Simulation summary

According to AMSET without the carriers' screening of phonons (r2SCAN's bands fitted to HSE06's, with spin-orbit coupling), majindeite (Mg2Mo3O8) has a relative contribution of polar optical phonons to electron scattering in the pure crystal at 900 K of 93 %, an AMSET peak σS² along the most favourable axis divided by σS² along the least favourable axis at equal n-type doping and 900 K of 9.1, a maximum n-type power factor along the best axis at 900 K (AMSET) of 1.9 μW/(cm K²), an n-type electrical conductivity from AMSET at a carrier density of 10¹⁹ cm⁻³ and T = 900 K of 0.00 S/cm and an AMSET-calculated mobility at 900 K for an electron concentration of 10¹⁹ cm⁻³ of 0.0 cm²/(V s).

According to r²SCAN, CuAl2Se4 [I-42m] has a r2SCAN square-wire resistivity ρ (w = 8 nm, T = 300 K) of 66.4 μΩ·cm.

According to r²SCAN, the (101) facet of La2GeP [Cmcm] has a γ_surf of 0.73 J/m2.

According to r²SCAN, PtGeTe [P213] has a modulus of rigidity of 74 GPa and a Young modulus of 185 GPa.

As measured, SnS (Pnma) has a volume of 24.54 Å³/atom (diffraction). At the r2SCAN+rVV10 level, beta-SnS shows a volume of 23.9 Å³/atom.

According to anisotropic Eliashberg theory in r2SCAN, Pr12MgNi6 [Im-3] has an anisotropic Migdal–Eliashberg critical temperature T_c (r²SCAN, SOC-corrected where applicable) of 1.5 K.

According to Boltzmann equation in r2SCAN+rVV10, BaPb3Te4 [R-3m] (temperature: 300) has a κ_l,avg (300 K, phonon BTE, r2SCAN) of 0.84 W/m·K, a lowest directional κ_L at 300 K (r2SCAN, phonon BTE) of 0.83 W/m·K, a κ_L,max/κ_L,min at 300 K (r2SCAN, BTE) of 1.01, an average frequency-normalised phonon linewidth at 300 K (Boltzmann transport, r2SCAN) of 5.65 % and an off-diagonal fraction κ_OD/κ_L at 300 K (BTE, r2SCAN) of 28.47 %.

According to rev-vdW-DF2, Cs2P2S6 [Immm] has a formation energy per atom of -0.74 eV/atom.

At the AMSET without the carriers' screening of phonons (r2SCAN's bands fitted to HSE06's, with spin-orbit coupling) level, chalcopyrite MgSnP2 shows a fraction of hole scattering due to polar phonons in the pure crystal at 900 K of 86 %, an AMSET p-type PF_best/PF_worst at 900 K and the optimal doping for the best axis of 1.1, a p-type PF_max (AMSET, best axis, 900 K) of 33.1 μW/(cm K²), an AMSET electrical conductivity at 900 K for a hole concentration of 10¹⁹ cm⁻³ of 22 S/cm and a hole mobility at p = 10¹⁹ cm⁻³ and 900 K (AMSET) of 14 cm²/(V s).

According to perturbation theory (r2SCAN), tetragonal PbTeO3 has an electronic contribution to the dielectric constant as entered in AMSET of 5.1.

According to r²SCAN, OsSi2 [Cmce] has a volume of 14.1 Å³/atom.

At the r2SCAN+D4, with independent particles level, 1T-RhTe2 [P-3m1] shows a k_film(193 nm) of 1.30 and an index of refraction of the film at 193 nm of 1.59.

As measured, CaTiO3 (Pnma) has a density of 4 g/cm³. According to r²SCAN, orthorhombic CaTiO3 [Pnma] has a mass per unit volume of 4.06 g cm⁻³, a formation energy ΔE_cp relative to the most competing phases of -32 meV/atom and a cohesive energy E_c of 6.50 eV/atom.

According to r²SCAN, the (120) facet of Ca2PtO4 [Pbam] has a γ_surf of 1.64 J/m2.

At the r²SCAN level, the (110) surface of B2 ScMg [Pm-3m] shows a γ_surf of 1.18 J/m2.

At the r²SCAN level, Ba4Mo3O10 [Cmce] (non-spin-polarized) shows a volume of 15.3 Å³/atom.

In experiments on NiBi (P63/mmc), the formation enthalpy is -1.85 kcal/mol (298 K). At the GGA-PBEsol level, NiAs-type NiBi shows a formation energy per atom of -0.05 eV/atom.

At the r2SCAN+U level, CaCoTi(PO4)3 [R3c] shows a r2SCAN+U BTE phonon MFP at 50% thermal conductivity accumulation at 300 K of 7.7 nm, a Γ_4ph/Γ_total of heat-carrying phonons at 300 K (r2SCAN+U, BTE) of 31.4 % and a proportion of r2SCAN+U κ_lat remaining with grain-boundary scattering in 50 nm grains at 300 K of 84.8 %.

At the Boltzmann equation in r2SCAN, with As's mass set to 31 level, BeZnSi2As4 [I-4] (temperature: 300, mass of: As, mass: 31.0) shows an off-diagonal share of the phonon thermal conductivity at 300 K from r2SCAN Boltzmann transport with one atomic species assigned a different mass of 0.00 %, a r2SCAN BTE 4ph share of heat-carrying phonon scattering at T = 300 K with mass substitution on one element of 6.0 %, a κ-weighted median phonon MFP at 300 K with mass substitution on one element (Boltzmann transport, r2SCAN meta-GGA) of 430.6 nm, a κ_L along a at 300 K (BTE, r2SCAN, one element's mass modified) of 32.29 W/m·K, a r2SCAN lattice thermal conductivity κ_lat in the b direction at 300 K from the Boltzmann transport equation with one element's mass altered of 32.29 W/m·K and a r²SCAN Boltzmann transport lattice thermal conductivity κ_lat along c at 300 K with an artificial mass for one element of 29.22 W/m·K.

At the r²SCAN level, Zn2AuF5 [Cmcm] (gap: own, wavelength: 589, thickness: 500) shows a calculated absorption onset offset E_onset − E_g of 1.14 eV, a calculated Kane energy E_P of the lowest direct interband transition of 0.00 eV, a real part of the complex refractive index at 589 nm of 1.65 and a birefringence value (Δn) at λ = 589 nm of 0.007.

According to r²SCAN, 6H-Ba3Cr2MoO9 has a net magnetic moment μ of 0.00 μB per atom.

According to r²SCAN, Cu3Ga3SiTe8 [P-4] has a lattice thermal conductivity along the a axis at 300 K from the Boltzmann transport equation with r2SCAN of 6.61 W/m·K, a lattice thermal conductivity along the b axis at 300 K (BTE, r2SCAN) of 6.61 W/m·K, a lattice contribution to the c-axis thermal conductivity at 300 K from Boltzmann transport theory at the r2SCAN level of 7.06 W/m·K, a κ-weighted median phonon MFP (r2SCAN, BTE, 300 K) of 150.1 nm, a mean κ_lat at 300 K with no phonon–isotope scattering (r2SCAN phonon BTE) of 6.89 W/m·K and a four-phonon contribution to the total scattering rate of heat-carrying phonons at 300 K (BTE, r2SCAN) of 10.2 %.

At the r²SCAN level, Sc3Ni2Zn3 [P-62m] shows an incompressibility of 95 GPa.

According to revTPSS, ScCoRu [Imma] has a largest local moment of 0.93 μB, a spontaneous magnetization of 0.00 T, an absolute DOS spin polarization at E_F of 0.00 % and an energy by which FM order is favored over the best competing order of -11 meV per magnetic atom.

At the r²SCAN level, Sc3RhZn2 [Cmmm] shows a volume of 17.8 Å³/atom.

According to r²SCAN, the (112) facet of Y4MgAg3 [Pmmm] has a γ_surf of 1.06 J/m2.

At the r2SCAN+rVV10 level, the (100) facet of defect chalcopyrite CdIn2Te4 shows a γ_surf of 0.50 J/m2.

At the r2SCAN+rVV10 level, In2GeSe [I-42d] shows a lattice thermal conductivity along the a axis at 300 K from the Boltzmann transport equation with r2SCAN of 6.50 W/m·K, a lattice thermal conductivity along the b axis at 300 K (BTE, r2SCAN) of 6.50 W/m·K, a lattice contribution to the c-axis thermal conductivity at 300 K from Boltzmann transport theory at the r2SCAN level of 6.15 W/m·K, a κ-weighted median phonon MFP (r2SCAN, BTE, 300 K) of 118.8 nm, a mean κ_lat at 300 K with no phonon–isotope scattering (r2SCAN phonon BTE) of 6.44 W/m·K and a four-phonon contribution to the total scattering rate of heat-carrying phonons at 300 K (BTE, r2SCAN) of 19.0 %.

According to HSE06, chalcopyrite LiInTe2 (temperature: 300) has a lattice thermal conductivity along the c axis at 300 K (BTE, HSE06) of 7.09 W/m·K.

According to r²SCAN, Ca2Rh3P [P4_132] has a modulus of rigidity of 48 GPa and a Young modulus of 129 GPa.

According to r²SCAN, BaY2NiO5 [Immm] has a mass per unit volume of 6.15 g cm⁻³, a formation energy ΔE_cp relative to the most competing phases of 12 meV/atom and a cohesive energy E_c of 6.29 eV/atom.

According to r²SCAN, Cd3O2S [Cc] has a formation energy per atom of -1.02 eV/atom.